MoInZn2 in P4/mmm by HSE12s (remark: doubtful) => average Fermi velocity 5.886 10⁵ m/s
La4Cu2O in I4/mmm, no. 139 by HSE06 => min. optical phonon freq. at Γ (imag. as negative) 54.12 cm^-1
RhCu2Al4 in Cmmm by PET-OMat-S (machine-learned potential) => bulk modulus B 125 GPa
L21 ZrPd2Al, +2% biaxial strain in the (001) plane by HSE06 => calculated electronic band gap 0.00 eV [experimental value: unstrained ZrPd2Al (Heusler, Fm-3m): band gap = 0 eV (a metal, no gap)]
LiAgAl2S4 in I-4, no. 82 by LDA => heat of formation -1.12 eV atom⁻¹
B2 CoAl, +3% biaxial strain in the (111) plane by PBEsol => volume 11.8 A^3/atom
ZrWSe4 in P2/m by r2SCAN+rVV10 => min. optical phonon freq. at Γ (imag. as negative) 77.02 cm^-1
YVOSe2 in C2/m, no. 12 by r2SCAN => electronic DOS in a window of about ±0.2 eV centered on the Fermi energy 0.096 states/eV per atom, spin polarization ratio near the Fermi energy 80.30 %, largest local spin magnetic moment μ_spin 1.943 μ_B
h-BN, +2.4% biaxial strain in the (0001) plane by TASK => calculated smallest direct gap 6.072 eV [experimental value: BN (hexagonal layered, P63/mmc): smallest direct gap = 6.36 eV (film, 300 K, photocurrent excitation spectroscopy)]
Te in P3121 by PET-OMAD-S (machine-learned potential) => bulk modulus B 33 GPa [experimental value: bulk modulus = 23.02 GPa (hexagonal)]
TiWCrC3 in P3m1, no. 156 by r2SCAN => volumetric mass density 8.986 g cm⁻³, average nearest-neighbor distance 2.131 Å, lattice parameter a 3.046 Å, c 7.353 Å, average nearest-neighbor distance at the 6-coordinate Cr site 2.114 Å
Nb3CrC4 in Pm-3m, no. 221, +2% biaxial strain in the (001) plane, other dimensions held by r2SCAN => average nearest-neighbor distance 2.215 Å, shortest bond length from Nb to its first coordination sphere 2.215 Å, d_max from Nb to its first coordination shell 2.259 Å
ordered Cd0.5Zn0.5S in P3m1, no. 156 by HSE06 => calculated electronic band gap 2.36 eV
ordered TiS0.75Se0.75Te0.5 in P3m1, no. 156 by HSE06 => calculated electronic band gap 0.00 eV
SrPbV2O8 in P-3 by PBEsol+DMFT => calculated electronic band gap 3.62 eV
Li4AgAu3Se4 in C2/m, no. 12 by SevenNet-l3i5 (machine-learned potential) => volume 22.5 A^3/atom
Ag2WTe4 in I-42m by LDA => harmonic mean of the directional hole effective masses 0.468 m_0
Pb2CdSnTe4 in P4mm, no. 99, -0.8% biaxial strain in the (110) plane by r2SCAN => volume 32.2 A^3/atom
Hf2PdSi2 in Immm, no. 71 by r2SCAN+rVV10 => heat of formation -0.90 eV atom⁻¹
Mo3Sb in Pm-3n, no. 223 by r2SCAN (remark: without LO-TO splitting) => ω_max(Γ) 244 cm^-1
Zr4Fe2Pt2Bi3Sb in C2 by PET-OMat-S (machine-learned potential) => min. optical phonon freq. at Γ (imag. as negative) 77.86 cm^-1
In2Sb in P63/mmc by LDA (VWN) (remark: doubtful) => electronic DOS in a window of about ±0.2 eV centered on the Fermi energy 0.375 states/eV per atom
VIr2Rh in P4/mmm, no. 123 by optB88-vdW (remark: without LO-TO splitting) => ω_max(Γ) 216 cm^-1
Sn2CdS2Se in P3m1, no. 156 by LDA => volume 22.7 A^3/atom
ZrS2 in P63mc, no. 186 by LDA => calculated electronic band gap 0.88 eV [experimental value: ZrS2 (phase not stated): band gap = 1.68 eV (single crystal, 298 K, indirect, E perpendicular to c, optical transmission)]
Pt5Tl in Cmmm, no. 65 by WC => electronic DOS in a window of about ±0.2 eV centered on the Fermi energy 0.994 states/eV per atom
ordered Mg0.5Zn0.5S0.5Se0.25Te0.25 in Pm, no. 6 by PBEsol+D3(BJ) => harmonic mean of the directional hole effective masses 0.400 m_0, mixing enthalpy with respect to Pm Zn4S2SeTe and Pm Mg4S2SeTe -6.392 meV per atom
V2Se3Te in P-6m2 by r2SCAN+D3(BJ) => min. optical phonon freq. at Γ (imag. as negative) 15.79 cm^-1
InAl4BiSb4 in Cm by r2SCAN-L => CBM effective mass 0.06 m_0
VWP2 in Pmc21, no. 26 by PBEsol => θD^el 529.1 K
Sc2SbO2 in I4/mmm by HSE06 => min. optical phonon freq. at Γ (imag. as negative) 59.49 cm^-1
LuCuSi in P63mc, +3% biaxial strain in the (0001) plane, other dimensions held by PBEsol => electronic DOS in a window of about ±0.2 eV centered on the Fermi energy 0.179 states/eV per atom, energy relative to the unstrained structure 26.25 meV per atom, mean in-plane stress (negative in compression) 7.808 GPa